Computed values

Within PBEsol, Ba₄Ti₃SnS₁₂ (I4mm) is found to have a volume of 23 Å³/atom.
The (110) surface plane of Fe₃Pt₂Ni (P4/mmm) (5.6 Å thick film) was studied in PBEsol, where its net magnetic moment equals 1.8 μB/atom.
Within HISS, the (100) surface plane of CaPdAuGa₂ (P4/nmm) (6.3 Å thick film) (remark: doubtful: it includes the strain energy of another functional's geometry) is found to have a surface energy of 1.0 J/m2.
Calcium substituting for magnesium (CaMg) (site 1 of 2) in Mg₃WPt₁₂ (P4/mmm) (1 in every 6 substituted) was studied in PET-MAD-S 1.6 (machine-learned potential), where its substitution energy equals 0.2 eV.
Ru₉Ir₇ (P3m1) was studied in PBEsol, where its density of states within about 0.4 eV of the Fermi level equals 0.907 states/eV per atom, its shear modulus (Hill average) equals 175.9 GPa, its Young's modulus (Hill average) equals 454.9 GPa, its elastic constant C11 equals 640.2 GPa, its elastic constant C12 equals 225.2 GPa and its elastic constant C13 equals 218.6 GPa.
Within PBEsol, a neutral Al vacancy (site 3 of 3) in a sheet of GaAl3N3Sb (32-atom cell) (remark: doubtful) is found to have a work function of 4.7 eV.
Within SOGGA, the (112̄0) surface plane of Cs₂K₂CdP₂ (R3̄m) (14.4 Å thick film) is found to have a theoretical band gap of 0.5 eV.
The neutral titanium vacancy (VTi) in TiMnGaC (P6̄m2) (relative to the pure elements, supercell of 32 atoms) was studied in PBEsol, where its formation energy equals 4.2 eV.
Within r2SCAN, niobium substituting for aluminum (NbAl) in MoAl₁₂ (Im3̄) (1 in every 48 substituted) is found to have a lattice constant a of 7.542 Å, a mean distance from the doped site to its 11 nearest neighbours of 2.820 Å and a change in volume per atom of 0.279 %.
Within r²SCAN+SOC, the neutral tungsten vacancy (VW) (4-fold site) in W₃RhB₃ (Cmcm) (42-atom simulation cell) is found to have a density of states within about 0.4 eV of the Fermi level of 0.383 states/eV per atom.
The (010) surface plane of ordered Rb₀.₄Na₀.₆Br (C2/m) (8.9 Å thick film) was studied in BEEF-vdW, where its ionization energy equals 5.8 eV.
Within r²SCAN+rVV10, the (110) surface plane of CsLiSeO₄ (F4̄3m) (5.8 Å thick film) is found to have an electron affinity of 1.0 eV.
Within PBEsol, a (112̄0)-oriented film of Mg₄PtPdGe₂ (approximately 9 Å thick, with Cd on the outermost Mg sites) is found to have a mean distance to the nearest neighbour of 2.622 Å, a height between the outermost atoms of 7.259 Å and a distance from a replaced site to the nearest atom of the rest of the film of 2.815 Å.
Within optB88-vdW, palladium substituting for germanium (PdGe) in rutile germanium dioxide (P4₂/mnm) (1 in every 16 substituted) (remark: doubtful: it includes the strain energy of another functional's geometry) is found to have a substitution energy of 3.8 eV.
Within HSE06, SrCa5S6 (C2/m) is found to have a formation energy of -2.3 eV/atom.
rock-salt thorium monocarbide (Fm3̄m) was studied in PBEsol, where its density of states within about 0.2 eV of the Fermi level equals 0.543 states/eV per atom and its mean Fermi velocity equals 4.469 10⁵ m/s.
Lead substituting for tantalum (PbTa) (site 2 of 5) in Ta₁₁Nb (Cmmm) (9.09% Pb substitution) was studied in r²SCAN+SOC, where its density of states within about 0.4 eV of the Fermi level equals 0.923 states/eV per atom.
Antimony substituting for silicon (SbSi) in gamma-pentaniobium trisilicide (1 in every 12 substituted) was studied in r²SCAN+SOC, where its density of states within about 0.4 eV of the Fermi level equals 0.567 states/eV per atom.
Within r²SCAN+D3(BJ), tellurium substituting for sulfur (TeS) in ZrSSe (P6₃mc) (1 in every 8 substituted) is found to have a lattice constant a of 3.752 Å, a lattice constant c of 12.42 Å, a mean distance from the doped site to its 3 nearest neighbours of 2.887 Å and a change in volume per atom of 3.173 %.
indium arsenide (P4₂/mnm) was studied in r2SCAN, where its volume equals 30 Å³/atom. Measurements on InAs (F-43m) find a volume of 27.79 Å³/atom (diffraction).
Within r2SCAN, Bi3Se3O (P63/m) is found to have a lattice constant a of 8.693 Å, a lattice constant c of 6.108 Å, a density of 7.310 g/cm³, a mean distance to the nearest neighbour of 2.504 Å and a shortest distance between two atoms of 2.212 Å.
Mn substituting for Co in TaRuCoPt (Pmmm) (1 in 8) was studied in PBEsol, where its lattice constant a equals 3.733 Å, its lattice constant b equals 3.765 Å, its lattice constant c equals 3.927 Å, its mean distance from the doped site to its 12 nearest neighbours equals 2.704 Å and its change in volume per atom equals 0.435 %.
Within N12, RuNi₂Pt₂Pd (I4̄m2) (remark: doubtful) is found to have a volume of 13 Å³/atom.
Within HSE06, the (100) surface plane of Ca₂Pt₂In (C2/c) (9.7 Å thick film) (remark: doubtful: it includes the strain energy of another functional's geometry) is found to have a surface energy of 1.0 J/m2.
A neutral lanthanum-on-copper antisite (LaCu) in MgLaCu₂Ga₂ (C2/m) (24-atom simulation cell) was studied in r²SCAN+SOC, where its density of states within about 0.4 eV of the Fermi level equals 0.457 states/eV per atom.
Within PBEsol, the (010) surface of HfZrSn (Pnma) (9.6 Å film) is found to have a surface energy of 1.8 J/m2.
Within PBEsol, a neutral As-on-Sb antisite (site 2 of 2) in Ga7PAs4Sb2 (C2) (28-atom cell, from the pure elements) is found to have a formation energy of -0.5 eV.
Ag₂HgGeO₂Te₂ (C2) was studied in MACE-MPA-0 (machine-learned potential), where its bulk modulus equals 41 GPa.
The (001) surface plane of Ti₅Se₄ (I4/m) (6.9 Å thick film) was studied in LDA, where its work function equals 3.7 eV.
Within r2SCAN, the (110) surface plane of TaMn₄Al₃ (P4/mmm) (10.6 Å thick film) is found to have a surface energy of 1.8 J/m2.
Within HSE06, the (10-10) surface of Rh2NiIn3 (P-3m1) (3.9 Å film) is found to have a work function of 4.0 eV.
Within HISS, Na₄CdAs₂ (R3̄m) is found to have a theoretical band gap of 1.3 eV.